[DFT (PBEsol)] BaPb (space group P63/mmc, No. 194) (remark: doubtful): density of states within about 0.2 eV of the Fermi level = 1.247 states/eV per atom, mean Fermi velocity = 3.596 10⁵ m/s
[r2SCAN meta-GGA] DyFe3B2 (space group P6/mmm, No. 191), +6.75% shear strain between [11-20] and [0001]: calculated band gap = 0.00 eV
[r2SCAN+rVV10] CH6N3O4Re (space group P-1): calculated smallest direct gap = 3.785 eV
[MACE-MPA-0 (machine-learned potential)] CsMoSO6 (space group P312, No. 149) (remark: without LO-TO splitting): top optical phonon = 707 cm-1
[r2SCAN meta-GGA] Sr2LiAgIn4Sn2 (space group Amm2): volume = 26.9 Å³/atom
[r2SCAN+D3(BJ)] Ag2SnCl6 (space group R-3), -2% biaxial strain in the (0001) plane: lattice constant a = 6.511 Å, lattice constant c = 17.16 Å, density = 4.326 g/cm³, mean distance to the nearest neighbour = 2.482 Å, shortest distance from Cl to its first shell of neighbours = 2.449 Å, strain normal to the (0001) plane = 1.264 %
[r2SCAN meta-GGA] IrNiGe2Si2 (space group R-3m, No. 166): density of states within about 0.2 eV of the Fermi level = 0.275 states/eV per atom
[r2SCAN+rVV10] TiCo2Ge (space group Pm-3m, No. 221): density of states within about 0.4 eV of the Fermi level = 0.356 states/eV per atom, spin polarisation near the Fermi level = 80.01 %, largest spin moment on one atom = 1.199 μB
[r2SCAN+rVV10] LaYScAlO6 (space group R3, No. 146) (remark: doubtful): mean electron mass = 1.27 m_e
[SevenNet-l3i5 (machine-learned potential)] LaMnRuP2 (space group I-4m2, No. 119): volume = 17.1 Å³/atom
[DFT (PBEsol)] Ti5CrN6 (space group C2/m, No. 12) (remark: not the ground state): energy of formation = -1.68 eV/atom
[TPSS] Ba2ScAuSe6 (space group Fm-3m, No. 225): calculated band gap = 0.00 eV
[non-SCC DFTB (tight binding)] beta-SiC: energy relative to the P63mc structure = -5.36 meV/atom
[TM] Gd3NbO7 (space group C2221): net moment = 1.91 μB/atom
[HSE06 hybrid DFT] YTaN2O (space group Pmc21, No. 26): calculated band gap = 3.63 eV; vs experimental value: YTaN2O (alloy, Pnma): band gap 2.1 eV (diffuse reflectance)
[CHGNet 0.3.0 (machine-learned potential)] Gd2BiO2 (space group I4/mmm), -1% biaxial strain in the (001) plane: energy relative to the unstrained cell = 2.219 meV/atom, mean in-plane stress, positive in tension = -1.761 GPa
[PET-OMat-S (machine-learned potential)] Y2Ag2Cd3 (space group C2/m, No. 12) (remark: without LO-TO splitting): top optical phonon = 155 cm-1
[MACE-MPA-0 (machine-learned potential)] NbMo3 (space group Immm, No. 71): energy of formation = -0.08 eV/atom
[DFT (PBEsol)] TiFe4Ir (space group F-43m, No. 216), -2.4% uniaxial strain along [001]: density of states within about 0.2 eV of the Fermi level = 1.198 states/eV per atom, spin polarisation near the Fermi level = -10.20 %, largest spin moment on one atom = 1.663 μB, orbital moment of the most magnetic element = 0.078 μB, energy relative to the unstrained cell = 5.346 meV/atom, uniaxial stress, positive in tension = -5.847 GPa
[LDA (VWN)] LiMgPtAs (space group F-43m): calculated band gap = 0.00 eV
[r2SCAN meta-GGA] Sc4RhCu3 (space group P4/mmm, No. 123): volume = 16.9 Å³/atom
[r2SCAN+SOC] CuAuSn (space group I4/mmm), +3% biaxial strain in the (001) plane: density of states within about 0.2 eV of the Fermi level = 0.321 states/eV per atom, mean in-plane stress, positive in tension = 2.620 GPa
[HSE06 hybrid DFT] TiIrCuAl5 (space group P3m1, No. 156): calculated band gap = 0.00 eV
[SevenNet-0 (machine-learned potential)] Zr6CSn (space group R-3, No. 148) (remark: without LO-TO splitting): top optical phonon = 504 cm-1
[mBEEF] Zr5NbSi4 (space group P4/m) (remark: doubtful: it includes the strain energy of another functional's geometry): energy of formation = -0.85 eV/atom
[r2SCAN meta-GGA] InBi (space group P4/nmm, No. 129), -3.6% biaxial strain in the (100) plane, other dimensions held (remark: doubtful): density of states within about 0.2 eV of the Fermi level = 0.213 states/eV per atom, mean Fermi velocity = 6.801 10⁵ m/s, energy relative to the unstrained cell = 18.98 meV/atom
[DFT (PBEsol)] Mg2Hg2BeZn3S8 (space group Pm): mean electron mass = 0.16 m_e
[r2SCAN meta-GGA] TiV2Mn (space group Fm-3m, No. 225), on the lattice of TiV2Mo (remark: doubtful): net moment = 0.75 μB/atom
[r2SCAN meta-GGA] La4Pd3Rh (space group P-1), -1% biaxial strain in the (001) plane: longest distance from La to its first shell of neighbours = 3.355 Å, strain normal to the (001) plane = 1.273 %
[r2SCAN+D3(BJ)] Se (space group C2/c), at 8 GPa: hole mass (harmonic mean over directions) = 0.225 m_e; vs experimental value: Se (trigonal, P3121) at ambient pressure: hole mass 1.4 m_e (density-of-states)
[HISS] PbSnS2 (space group Amm2, No. 38), +2% biaxial strain in the (001) plane (remark: doubtful: the k-points may have missed a band edge, or a crossing of bands): calculated band gap = 1.63 eV; vs experimental value: unstrained PbSnS2 (Pnma): optical gap 1.05 eV
[HSE06 hybrid DFT] Cs2TaOBr5 (space group I4mm), at 6 GPa: calculated smallest direct gap = 2.661 eV